First-principles data

crystal & symmetry & case & method & atomic volume [Å^3/atom] & observed \\
\hline
AuBS2 & Pmc21, No. 26 & - & optB88-vdW & 20.3 & - \\
Sn2Si3 & Imm2, No. 44 & - & r2SCAN & 25.5 & - \\
LaV2BiO6 & R32, No. 155 & - & CHGNet 0.3.0 (machine-learned potential) & 12.6 & - \\
La4LiGaO8 & C2/m, No. 12 & - & SevenNet-0+D3(BJ) (machine-learned potential) & 13.4 & - \\
Pb2SnNbO6 & P4/mmm, No. 123 & - & SevenNet-l3i5 (machine-learned potential) & 14.0 & - \\
BaSc2B2O7 & R32, No. 155 & - & LDA & 17.0 & - \\
fluorite-type barium chloride & - & +0.5% [001] uniaxial strain & MACE-MPA-0 (machine-learned potential) & 34.2 & unstrained BaCl2 (Fm-3m): volume = 32.95 Å³/atom (diffraction) \\
Ho2O2S (holmium oxysulfide) & P-3m1, No. 164 & - & PBEsol & 15.8 & - \\
CuGaBr4 & C2/m & - & SevenNet-l3i5+D3(BJ) (machine-learned potential) & 25.0 & - \\
SnGeO2 & Pmn21, No. 31 & - & r²SCAN+rVV10 & 17.5 & - \\
YSc3As4 & R-3m, No. 166 & - & PET-OMAD-S (machine-learned potential) & 20.8 & - \\
TaCu & P-6m2 & - & MACE-MPA-0 (machine-learned potential) & 15.2 & - \\
Ga3AsSb2 & P3m1 & - & LDA & 25.9 & - \\
Ca2HfMnBi4 & P-4m2 & +0.75% biaxial strain in the (001) plane & SevenNet-0 (machine-learned potential) & 29.2 & - \\
ZrGeO4 (zirconium germanate) & P21, No. 4 & - & LDA & 10.3 & ZrGeO4 (I41/a): volume = 10.41 Å³/atom (diffraction) \\
ScPb2TaO6 & P4/mmm & - & SevenNet-0 (machine-learned potential) & 13.8 & - \\
BaCaSn2O6 & Amm2, No. 38 & - & TPSS & 13.9 & - \\
Mn2Fe2PdNi11 & Amm2, No. 38 & (100) biaxial strain, ε = -1% & PBEsol & 10.9 & - \\
Sr3Zr2O7 & I4/mmm, No. 139 & - & r²SCAN+rVV10 & 14.8 & - \\
BaBiO3 (barium bismuthate) & Pm-3m, No. 221 & geometry optimized from trigonal R32 & PBEsol & 16.6 & BaBiO3 (C2/m): volume = 16.42 Å³/atom (diffraction) \\
Fe2Ga & Cmmm, No. 65 & at 12 GPa & MACE-MPA-0 (machine-learned potential) & 12.1 & - \\
ScRh3C & Pm-3m, No. 221 & - & PBEsol & 13.2 & - \\
In2Ga3NAs4 & R3m, No. 160 & - & PBEsol & 22.5 & - \\
CoNiCu & Imm2 & -1.5% biaxial strain in the (100) plane & EAM (force field) & 11.1 & - \\